When BaPt<sub>2</sub>Al<sub>2</sub> [I4/mmm] is calculated with PBEsol, the calculated band gap is 0.00 eV.
We ran HSE06 on Ag<sub>2</sub>CdGeSeTe<sub>3</sub> [Cm] (+2% uniaxial strain along [100], other dimensions held) and found that its calculated band gap is 0.58 eV.
We ran DD-r2SCANH on NaRa<sub>2</sub>O<sub>6</sub>Br [Fm-3m] and found that its calculated band gap is 3.84 eV.
When γ-Ge<sub>2</sub>SiN<sub>4</sub> (+2% biaxial strain in the (111) plane) is calculated with DD-RSH-CAM, the calculated band gap is 3.30 eV.
When KCl2 [C2/m] is calculated with HSE06, the calculated band gap is 4.24 eV.
When LaFeMoC<sub>2</sub> [I-4m2] is calculated with HSE06, the calculated band gap is 0.00 eV.
We ran r2SCAN-L on CaPdTe [F-43m] and found that its calculated band gap is 0.36 eV.
We ran HSE06 on Ge<sub>3</sub>Si [P3m1] (+1% biaxial strain in the (0001) plane) and found that its calculated band gap is 0.43 eV.
We ran r2SCAN+D3(BJ) on MgSnBr6 [R-3] (+1.5% biaxial strain in the (0001) plane) and found that its calculated band gap is 1.61 eV.
We ran DD-PBE0 on Ba2AlTaO6 [Fm-3m] (at 15 GPa) and found that its calculated band gap is 5.60 eV.
When WGe [P2<sub>1</sub>3] (-4.5% uniaxial strain along [111]) is calculated with HSE06, the calculated band gap is 0.00 eV.
We ran HSE06 on Y<sub>2</sub>BiTe [R-3m] and found that its calculated band gap is 0.00 eV.
We ran HSE06 on In<sub>4</sub>N<sub>3</sub>P [Cm] and found that its calculated band gap is 0.00 eV.
We ran RS-DDH on copper(II) metasilicate [Pmma] (+1% biaxial strain in the (001) plane, other dimensions held) (remark: not the ground state) and found that its calculated band gap is 4.70 eV. In experiments on unstrained CuSiO3 (dehydrated dioptase, R-3), the band gap is 3.52 eV (powder, 300 K, UV-VIS reflectance).
We ran HSE06+D3 on elemental nitrogen [Cmcm] (+3% uniaxial strain along [010]) and found that its calculated band gap is 9.62 eV. When N2 (Pa-3) is measured, the optical gap is 8.5 eV (film, 6 K, VUV absorption).
When alpha-quartz silicon(IV) oxide [P3<sub>2</sub>21] is calculated with M06, the calculated band gap is 8.32 eV. As measured, it has a band gap of 9.0 eV (quartz, approximate).
When CaS2 [I4/mcm] is calculated with HSE06, the calculated band gap is 2.20 eV.
When Sn<sub>3</sub>Ge<sub>3</sub>SiC [Pm] is calculated with PBEsol (remark: doubtful: this method may have relaxed the cell to another structure than the given one), the calculated band gap is 0.00 eV.
When KHClI [Pm] is calculated with HSE06, the calculated band gap is 5.08 eV.
When MoF5 [C2/c] is calculated with HSE06, the calculated band gap is 2.03 eV.
We ran HSE06 on BaLu<sub>2</sub>O<sub>4</sub> [Fd-3m] and found that its calculated band gap is 4.44 eV.
We ran OFR2 on Ti<sub>3</sub>MoC<sub>3</sub>N [Amm2] and found that its calculated band gap is 0.00 eV.
We ran HSE06 on Ag<sub>2</sub>Sn [C2/c] and found that its calculated band gap is 0.00 eV.
When rock-salt TiN [Fm-3m] (+2% biaxial strain in the (111) plane, other dimensions held) is calculated with SCAN+rVV10, the calculated band gap is 0.00 eV. Measurements on unstrained TiN (rock-salt (B1), Fm-3m) find a band gap of 0 eV (a metal, no gap).
We ran evGW@r2SCAN on HfSi<sub>5</sub>C<sub>6</sub> [R3] (+3% biaxial strain in the (0001) plane, other dimensions held) and found that its calculated band gap is 2.38 eV.
We ran HISS on Y<sub>6</sub>Zn<sub>3</sub>AlGa<sub>2</sub> [Immm] and found that its calculated band gap is 0.00 eV.
When Sn<sub>4</sub>Pb [I4/m] is calculated with MS-PBEl, the calculated band gap is 0.00 eV.
When rhombohedral RbLi2Sb [R-3m] is calculated with PBEsol+D3(BJ), the calculated band gap is 0.63 eV.
When RuCu<sub>2</sub>Al [F-43m] is calculated with HSE12s, the calculated band gap is 0.00 eV.
We ran SCAN0 on AgAlGeSe<sub>4</sub> [I-4] and found that its calculated band gap is 3.36 eV. In experiments on AgAlGeSe4 (phase not stated), the band gap is 2.02 eV.
We ran HSE06 on Sr2RuH6 [Fm-3m] and found that its calculated band gap is 3.67 eV.
When Al<sub>5</sub>P<sub>2</sub>SbAs<sub>2</sub> [C2] is calculated with GW (G0W0 from r2SCAN), the calculated band gap is 2.13 eV.